First-principles data

| compound | space group | method | remark | highest zone-center phonon frequency [cm⁻¹] | experiment |
|---|---|---|---|---|---|
| Ni2GeSi | Pmc21 | PET-OMat-S (machine-learned potential) | without LO-TO splitting | 363 | - |
| C3HfTa2 | Immm | MACE-MPA-0 (machine-learned potential) | without LO-TO splitting | 659 | - |
| O4TaY | I-4m2 | SevenNet-l3i5 (machine-learned potential) | without LO-TO splitting | 684 | O4TaY (C2/c): highest zone-centre phonon = 825 cm⁻¹ (powder, Raman at room temperature) |
| Fe2CoNi | Pmmm | GGA-PBE | without LO-TO splitting | 295 | - |
| Mo3SSe4Te | Cm | PET-OMat-S+D3(BJ) (machine-learned potential) | without LO-TO splitting | 398 | - |
| Ga5In3Se8 | Cm | PET-OMAD-S+D3(BJ) (machine-learned potential) | without LO-TO splitting | 290 | - |
| Ag2CuSn | P2_1/m | PET-MAD-S 1.6 (machine-learned potential) | without LO-TO splitting | 167 | - |
| AgLi2 | R3m | MACE-MPA-0 (machine-learned potential) | without LO-TO splitting | 323 | - |
| TiWO5 | Pmn21 | MACE-MPA-0 (machine-learned potential) | without LO-TO splitting | 880 | - |
| AuInTe2 | P3m1 | PET-OMat-S (machine-learned potential) | without LO-TO splitting | 159 | - |
| Cd2Cl6Hg | C2/m | PET-OMat-S+D3(BJ) (machine-learned potential) | without LO-TO splitting | 222 | - |
| InO4ScZn | R3m | GGA-PBEsol | without LO-TO splitting | 622 | - |
| FeMnNiPd | Ama2 | PET-OMat-S (machine-learned potential) | without LO-TO splitting | 264 | - |
| Bi2GeS2Te2 | R3m | DFT-LDA | without LO-TO splitting | 241 | - |
| WMoS2Te2 | Cm | PET-MAD-S 1.6+D3(BJ) (machine-learned potential) | without LO-TO splitting | 390 | - |
| Al2Ni3Ti | P-3m1 | PET-OMat-S (machine-learned potential) | without LO-TO splitting | 314 | - |